DFT results

## trigonal ordered AlP0.25As0.75 in P3m1
GW (G0W0@PBE) results
calculated band gap E_g: 2.30 eV

## tetragonal ordered KTa0.5Nb0.5O3 in P4mm, +1% (001) biaxial strain
HSE06@PBE results
calculated direct gap E_g,dir: 4.162 eV

## orthorhombic ordered Hf0.5Zr2.5Ti2Si3 in Amm2, +2% (001) biaxial strain
GGA-PBE results
distance from Si to its farthest first-shell neighbor: 3.172 Å
out-of-plane strain ε_⊥ for the (001) orientation: -1.057 %

## orthorhombic Fe2CoPtNi4 in Pmm2, +3% uniaxial deformation along [010]
GGA-PBEsol results
cell volume per atom: 11.4 Å3/atom

## trigonal ordered In0.75Ga0.25S in P3m1, using the In3GaSe4 cell parameters
PBEsol+D3 results
average electron effective mass: 0.15 m₀

## ZrTiTa2Si2 in Amm2, at 6 GPa
GGA-PBE results
calculated band gap E_g: 0.00 eV

## monoclinic ordered Ge0.25Si0.75O2 in C2/m, +1% uniaxial deformation along [001]
r²SCAN results
hole effective mass (harmonic mean over directions): 1.261 m₀

## α-cristobalite SiO2 in P41212
LDA results
calculated band gap E_g: 5.58 eV
measured: SiO2 (P3221): optical gap 8.5 eV (the onset of absorption, not the exciton's peak, at 80 K, by optical absorption, on a single crystal)

## orthorhombic CuInSnO4 in Pmc21
TPSS results
remark: doubtful: it includes the strain energy of another functional's geometry
formation energy from the elements: -1.22 eV atom⁻¹

## In3NAs2 in Imm2
PET-OMat-S (machine-learned potential) results
cell volume per atom: 24.3 Å3/atom

## h-BN in P63/mmc, +1% biaxial strain in the (0001) plane
rev-vdW-DF2 results
unit-cell edge length a: 2.535 Å
lattice parameter c: 6.559 Å
mass per unit volume: 2.258 g/cc
mean NN distance: 1.464 Å
minimum first-shell coordination distance d_min of N: 1.464 Å
distance from N to its farthest first-shell neighbor: 1.464 Å
measured: unstrained BN (hexagonal, P63/mmc): a = 2.502, c = 6.617 Å, density 2.27 g/cm³ (ceramic, sintered)

## rhombohedral AlPt in R-3m
GGA-PBEsol results
mass per unit volume: 12.51 g/cc
mean NN distance: 2.626 Å
unit-cell edge length a: 2.900 Å
lattice parameter c: 12.13 Å
mean distance between the aluminum site and the 12 closest atoms: 2.763 Å
measured: AlPt (P213): density 12.8 g/cm³ (X-ray)

## orthorhombic CsGaOSe in Pmm2
GGA-PBEsol results
cell volume per atom: 25.0 Å3/atom

## monoclinic BiAs6 in C2/m
WC results
electronic density of states near the Fermi level (within about 0.2 eV): 0.470 states/eV per atom

## tetragonal Pb2SnTiO6 in P4mm
GGA-PBE results
remark: without LO-TO splitting
highest-frequency Γ mode without LO–TO splitting: 728 cm^-1

## orthorhombic Li7Sn2 in Cmmm
GGA-PBE results
incompressibility: 28 GPa

## monoclinic ordered Hf0.25Ti0.75N in C2/m
r²SCAN results
electronic density of states near the Fermi level (within about 0.2 eV): 0.409 states/eV per atom

## CdCl2, atomically thin sheet
LDA results
average in-plane Young's modulus of the sheet: 28.76 N/m

## ScCu2InO4 in P2/m, -1% biaxial strain in the (001) plane
GGA-PBE results
strain energy: 1.812 meV atom⁻¹
avg. in-plane stress (+ = tension): -1.891 GPa

## rhombohedral ordered Sn0.2Si0.8 in R-3m, using the GeSi4 cell parameters
GGA-PBE results
mean NN distance: 2.349 Å
mean distance between the tin site and the 4 closest atoms: 2.638 Å

## GeSi2O6 in C2
rev-vdW-DF2 results
calculated direct gap E_g,dir: 4.896 eV

## cinnabar HgTe
PBEsol+D3(BJ) results
remark: doubtful: the gap is so narrow that the bands may be inverted
average electron effective mass: 0.28 m₀
measured: HgTe (F-43m): electron mass 0.029 m_e (5.1e+17 carriers per cm³, 300 K, at Fermi level, degenerate n-type, transverse magnetic field thermopower)

## triclinic Bi3CoO6 in P1
r²SCAN results
total magnetic moment per atom: 0.00 Bohr magnetons per atom

## trigonal NiAuCu2Sn4 in P3m1
GGA-PBE results
incompressibility: 89 GPa

## α-NiS in P63/mmc, +2.4% shear strain between [11-20] and [1-100]
CHGNet 0.3.0 (machine-learned potential) results
strain energy: -0.738 meV atom⁻¹
shearing stress: -0.467 GPa

## orthorhombic Ti2N2O in Cmc21, +2% uniaxial deformation along [100]
GGA-PBEsol results
cell volume per atom: 16.3 Å3/atom

## trigonal CdZn2SSe2 in P3m1
PET-OMat-S (machine-learned potential) results
cell volume per atom: 24.4 Å3/atom

## InGaP2 in P3m1, -0.8% biaxial strain in the (0001) plane
GW (G0W0@LDA) results
calculated direct gap E_g,dir: 1.115 eV
measured: unstrained Ga0.5In0.5P (alloy, F-43m): band gap 1.98 eV

## tetragonal ordered InP0.75As0.25 in I-42m
r²SCAN results
hole effective mass (harmonic mean over directions): 0.134 m₀
Hill-averaged shear modulus G_H: 33.18 GPa
Young's modulus (Voigt–Reuss–Hill average): 85.17 GPa
C11: 94.26 GPa
C12: 51.21 GPa

## rhombohedral TiTa3NbC5 in R3m, +2.25% (10-10) biaxial strain
GGA-PBEsol results
calculated band gap E_g: 0.00 eV

## WTaSTe3, sheet
r²SCAN results
electronic density of states near the Fermi level (within about 0.2 eV): 0.367 states/eV per atom

## hexagonal SnZnSe2 in P-6m2
LDA results
cell volume per atom: 28.7 Å3/atom